Calculated properties

MgSc2Se4 (space group I-42m)
functional: GAM
E$_{f}$: -1.0 eV per atom

ScGaAl2N4 (space group P2/m)
functional: DFT (PBEsol)
directionally averaged hole effective mass (harmonic mean): 0.522 m_e
shear modulus (VRH average): 167.6 GPa
E$_{Hill}$: 407.2 GPa
Hill-averaged Poisson ratio: 0.215
polycrystalline longitudinal sound velocity: 9.593 km s⁻¹

CoNi2IrAl4 (space group Pmmm)
functional: optB88-vdW
density of states within about 0.2 eV of the Fermi energy: 0.454 states/eV per atom

Au2 In3 Sn1 (space group R3m)
functional: hybrid DFT (HSE06)
remark: doubtful: it includes the strain energy of another functional's geometry
E$_{f}$: -0.2 eV per atom

PtS2Cl2 (space group C2/m)
functional: vdW-DF-cx
remark: without LO-TO splitting
highest-frequency Γ mode without LO–TO splitting: 436 cm-1

Ni1 O3 Si1 (space group R-3)
functional: r²SCAN+rVV10
theoretical E$_{gap}$: 2.6 eV

O4 S3 Y4 (space group Amm2)
functional: SevenNet-0+D3(BJ) (machine-learned potential)
volume: 17 Å³/atom

S1 Sn1 Te1 (space group P-3m1)
functional: r²SCAN+rVV10+SOC
density of states within about 0.2 eV of the Fermi energy: 0.267 states/eV per atom

Hf1 N4 Nb1 Zr2 (space group Pmm2)
functional: r²SCAN+rVV10
remark: doubtful: it includes the strain energy of another functional's geometry
E$_{f}$: -1.8 eV per atom

Cl6 Ge1 K2 Zn1 (space group R3), +1.5% (10-10) biaxial strain
functional: PET-OMAD-S (machine-learned potential)
volume: 31 Å³/atom

C1 Hf2 N4 (space group P-3m1)
functional: MGGAC
conduction-band effective mass: 0.85 m_e

cubic ZrN, -1.5% [111] uniaxial strain
functional: DFT (r2SCAN)
density of states within about 0.2 eV of the Fermi energy: 0.321 states/eV per atom
average Fermi velocity: 10.35 10⁵ m/s
direction-averaged Drude plasma frequency: 8.877 eV
ω$_{p}$ (basal plane): 8.889 eV
unscreened plasma frequency along c: 8.853 eV
direction-averaged ρλ: 6.754 10⁻¹⁶ Ω m²
measured: ZrN (Fm-3m): plasma energy = 7.35 eV (film, 295 K, Drude-Lorentz fit to published optical spectra), plasma energy = 8.08 eV (film, Drude-Lorentz fit to a published dielectric function)